DFT results

CeNiGa2 in Cmmm, No. 65 / BEEF-vdW / V/N 19.6 Å³ per atom
Tl2Sn2S3 in C2/c, No. 15 / r2SCAN+rVV10 / V/N 27.3 Å³ per atom
CsBaAs in F-43m, No. 216 / r2SCAN+rVV10 / V/N 43.7 Å³ per atom
cubic Laves phase YIr2 / PBE / V/N 18.1 Å³ per atom; vs experiment: volume = 17.75 Å³/atom (diffraction)
Ac2Pt in Fd-3m, No. 227 / r2SCAN / V/N 39.6 Å³ per atom
PbCd2F6 in P-31m, No. 162 / r2SCAN+rVV10 / V/N 16.4 Å³ per atom
BaCCl in C2/m, No. 12 / r2SCAN / V/N 27.8 Å³ per atom
Sr3Ir4Sn4 in I-43m, No. 217 / PBE / V/N 24.8 Å³ per atom